Calculated properties

Calculations on gamma-GaSe with PBE+D3(BJ) (remark: without LO-TO splitting) yield a highest phonon wavenumber at q = 0 (without LO–TO splitting) of 309 cm^-1. In the lab, it shows a highest zone-centre phonon of 307.4 cm⁻¹ (γ, single crystal, 298 K, A1 mode, Raman scattering). Calculations on AlCuNbRu (#47) with DFT-r2SCAN yield a mean density of states in a window of roughly ±0.2 eV centred on E<sub>F</sub> of 0.443 states/eV per atom and a ⟨v<sub>F</sub>⟩ of 5.570 10⁵ m/s. With DFT-PBEsol, we obtain for NaS (#189) (under 6 GPa) a computed minimum direct band gap of 1.697 eV. With DFT-PBEsol, we obtain for Ni3Sn2Bi2 (Cm) (+3% uniaxial strain along [100]) a mean density of states in a window of roughly ±0.2 eV centred on E<sub>F</sub> of 0.462 states/eV per atom, an elastic strain energy of 5.988 meV atom⁻¹ and a uniaxial tensile stress (negative in compression) of 3.330 GPa. With SCAN, we obtain for Cl<sub>3</sub>CsPb (#221) (in the unit cell of CsHgCl<sub>3</sub>) a ν (Hill average) of 0.375. Experiment gives unstrained Cl3CsPb (cubic perovskite, Pm-3m) a Poisson's ratio of 0.373 (single crystal, 323 K, isotropic Hill average from single-crystal elastic constants, ultrasonic pulse). With DFT-PBE, we obtain for WZ AsIn (in the unit cell of InP) (remark: doubtful: the gap is so narrow that the bands may be crossed or inverted) a computed bandgap energy of 0.10 eV. Experimentally, AsIn (wurtzite, P63mc) has a band gap of 0.44 eV (nanostructure, 300 K, polarized photocurrent spectroscopy). Calculations on C<sub>2</sub>WZr (#187) with PET-OMat-S (machine-learned potential) yield a V/N of 11.5 Å³ per atom. With DFT-r2SCAN, we obtain for Al<sub>2</sub>AsIn<sub>6</sub>P<sub>7</sub> (#156) (in the unit cell of Ga<sub>6</sub>Al<sub>2</sub>P<sub>7</sub>As) an electron band mass of 0.36 m_0. With DFT-PBE, we obtain for Li2AgTl (Fm-3m) a crystallographic density D<sub>x</sub> of 7.493 g cm⁻³, an average nearest-neighbour interatomic distance of 2.863 Å, a lattice parameter a of 6.612 Å and a mean bond length between the Tl site and its 8 nearest neighbours of 2.863 Å. Calculations on h-BN (#194) with GFN1-xTB (tight binding) (remark: without LO-TO splitting) yield a highest phonon wavenumber at q = 0 (without LO–TO splitting) of 1255 cm^-1. Measurements on BN (P63/mmc) find a highest zone-centre phonon of 1366 cm⁻¹ (hexagonal, AA' stacking, Raman spectroscopy). With GW (G0W0@LDA), we obtain for O<sub>4</sub>SiTi (#65) (-0.8% equibiaxial strain in (001)) a computed bandgap energy of 2.80 eV. Calculations on HfGeSi2O8 (Pm) (+3% biaxial strain in the (010) plane) with optB86b-vdW yield a computed minimum direct band gap of 1.849 eV. Calculations on cubic O<sub>3</sub>SrTi (#221) (-1.5% uniaxial strain parallel to [001]) with AM05 yield an elastic strain energy of 2.593 meV atom⁻¹ and a uniaxial tensile stress (negative in compression) of -4.778 GPa. With DFT-PBE, we obtain for RbZn2BO3F2 (R32) (remark: doubtful: it relaxed to a cell whose proportions differ from the given one's by over 8%) a computed bandgap energy of 3.39 eV. Calculations on Ir<sub>4</sub>MgO<sub>8</sub>Zn (#216) with PBE+U yield a computed minimum direct band gap of 0.833 eV. Calculations on AsIn<sub>6</sub>P<sub>5</sub> (#21) with DFT-PBE yield a lowest optical-branch frequency at the BZ center (negative for an imaginary mode) of 57.46 cm^-1. Calculations on C<sub>2</sub>NbSi (#186) with DFT-PBE (remark: doubtful: it includes the strain energy of another functional's geometry) yield an E<sub>f</sub> of 0.11 eV atom⁻¹. With PET-MAD-S 1.6+D3(BJ) (machine-learned potential), we obtain for CdCl<sub>2</sub>Cs<sub>2</sub>F<sub>2</sub> (#123) (remark: without LO-TO splitting) a highest phonon wavenumber at q = 0 (without LO–TO splitting) of 252 cm^-1. Calculations on a free-standing 2D crystal of TaTe<sub>2</sub> with SCAN yield a WF of 4.52 eV. With rVV10, we obtain for Hf<sub>3</sub>S<sub>8</sub>V (#164) (+1% equibiaxial strain in (0001)) a lattice parameter a of 3.634 Å, a c lattice constant of 22.95 Å, a crystallographic density D<sub>x</sub> of 5.333 g cm⁻³, an average nearest-neighbour interatomic distance of 2.537 Å, a minimum first-shell distance around Hf of 2.561 Å and a longest center-to-vertex distance in the Hf coordination polyhedron of 2.562 Å. With DFT-PBE, we obtain for Pb4C3Ge (P-43m) a ν (Hill average) of 0.279, a longitudinal sound speed in the polycrystalline material of 3.462 km s⁻¹, an aggregate shear-wave velocity V<sub>S</sub> of 1.916 km s⁻¹ and a Θ<sub>D</sub> (elastic) of 225.1 K. With DFT (LDA), we obtain for L10 FeNi (+2% uniaxial strain parallel to [001]) a V/N of 10.4 Å³ per atom. In experiments on unstrained FeNi (P4/mmm), the volume is 11.49 Å³/atom (diffraction). With GFN1-xTB (tight binding), we obtain for Ga<sub>3</sub>O<sub>6</sub>Sc (#146) a B<sub>0</sub> of 127 GPa. With mBJ, we obtain for AlInO<sub>6</sub>Sc<sub>2</sub> (#187) an electron band mass of 0.72 m_0.